DFT results

Q: What does LDA give for a 2D sheet of PuI<sub>3</sub>?
A: The net moment is 1.2 μB/atom.

Q: What does HSE06 give for Cu2GaFeO4 (space group P-6m2)?
A: The volume is 11 Å³/atom.

Task: estimate the PBEsol result for a sheet of NbWTe4 (+1% uniaxial strain in its plane, at right angles to a shortest lattice vector).
Answer: work function 5.0 eV

Q: What does HSE06 give for MgZn2HgTe4 (space group I-4)?
A: The computed smallest direct gap is 1.699 eV.

Task: estimate the r2SCAN+D4 result for SiS<sub>2</sub> (space group P6<sub>3</sub>22).
Answer: volume 28 Å³/atom
When SiS2 (I-42d) is measured, the volume is 21.34 Å³/atom (diffraction).

Q: What does LDA give for BaCrF6 (space group R-3m) (spins alternating (0001) planes)?
A: The largest spin moment on one atom is 1.810 μB.

Q: What does PBEsol give for Co<sub>6</sub>PdNi<sub>5</sub> (space group Immm)?
A: The volume is 11 Å³/atom.

Task: estimate the PBEsol result for LaMoN<sub>3</sub> (space group P2<sub>1</sub>/m).
Answer: computed smallest direct gap 1.241 eV

Q: What does HSE06 give for KNiCl<sub>3</sub> (space group Pm-3m) (at the lattice parameters of KHgCl<sub>3</sub>)?
A: The computed band gap is 2.7 eV.

Task: estimate the PET-OMat-S (machine-learned potential) result for Na<sub>3</sub>CrH<sub>6</sub> (space group C2/m) (remark: without LO-TO splitting).
Answer: top optical phonon 1636 cm-1

Task: estimate the vdW-DF2 result for Sr<sub>3</sub>MgO (space group Pm-3m).
Answer: energy of formation -1.2 eV/atom

Task: estimate the LDA result for C40 TiSi<sub>2</sub> (+1.5% [1-100] uniaxial strain).
Answer: density of states within about 0.2 eV of the Fermi level 0.416 states/eV per atom

Task: estimate the PBEsol result for ordered LaPt<sub>2</sub>Ga<sub>0.5</sub>Al<sub>1.5</sub> (space group P-4m2).
Answer: lattice constant a 4.303 Å, lattice constant c 10.31 Å, density 10.52 g/cm³ and mean distance to the nearest neighbour 2.656 Å

Task: estimate the TM result for W<sub>2</sub>VSnSe<sub>8</sub> (space group P3m1) (remark: doubtful: it includes the strain energy of another functional's geometry).
Answer: energy of formation -0.4 eV/atom

Q: What does PET-OMAD-S (machine-learned potential) give for Ba<sub>2</sub>BiBr (space group R-3m)?
A: The energy of formation is -1.5 eV/atom.

Q: What does r²SCAN give for Ca<sub>2</sub>AuO<sub>2</sub>I (space group R-3m) ((10-10) biaxial strain, ε = +1.5%)?
A: The onset of strong absorption (10 per μm) is 3.551 eV, the reflectance at 589 nm is 14.66 %, the refractive index at 589 nm is 2.241 and the extinction coefficient at 589 nm is 0.000.

Task: estimate the PET-OMAD-S (machine-learned potential) result for Au<sub>2</sub>Ag<sub>6</sub>Sb (space group Immm).
Answer: shear modulus (Hill average) 27.89 GPa, Young's modulus (Hill average) 77.19 GPa, Poisson's ratio (Hill average) 0.384, longitudinal speed of sound in a polycrystal 3.482 km/s, transverse speed of sound in a polycrystal 1.513 km/s and elastic Debye temperature 195.6 K

Q: What does HSE06 give for Na2Se5 (space group C2/m) (+0.75% shear strain between [001] and [010])?
A: The onset of strong absorption (10 per μm) is 2.009 eV, the reflectance at 589 nm is 34.92 %, the refractive index at 589 nm is 3.793, the extinction coefficient at 589 nm is 0.585, the refractive index at 193 nm is 1.463 and the extinction coefficient at 193 nm is 1.485.

Task: estimate the MVS result for CdAg3 (space group P63/mmc) (+1.5% biaxial strain in the (0001) plane, other dimensions held).
Answer: density of states within about 0.2 eV of the Fermi level 0.252 states/eV per atom

Q: What does HSE06@PBE give for WSe<sub>3</sub> (space group P4/mbm)?
A: The computed smallest direct gap is 1.430 eV.

Q: What does HLE16 give for K<sub>2</sub>CdSnCl<sub>6</sub> (space group R3)?
A: The hole mass (harmonic mean over directions) is 1.442 m_e.

Task: estimate the LDA result for ScTaS<sub>4</sub> (space group P2/m).
Answer: volume 19 Å³/atom

Q: What does SevenNet-0+D3(BJ) (machine-learned potential) give for Ga<sub>6</sub>AlP<sub>6</sub>As (space group R3m) (under 4 GPa)?
A: The volume is 20 Å³/atom.

Q: What does LDA give for Na<sub>2</sub>MgSnSSe<sub>3</sub> (space group Cm)?
A: The volume is 28 Å³/atom.